We ran r²SCAN on Al₃PAs₂ [#156] ((0001) plane strained biaxially by +0.5%) and found that its volume is 22.3 A^3/atom.
When gray tin (tin) is calculated with r²SCAN+D3(BJ), the volume is 34.8 A^3/atom. Measurements on Sn (Fd-3m) find a volume of 34.19 Å³/atom (diffraction).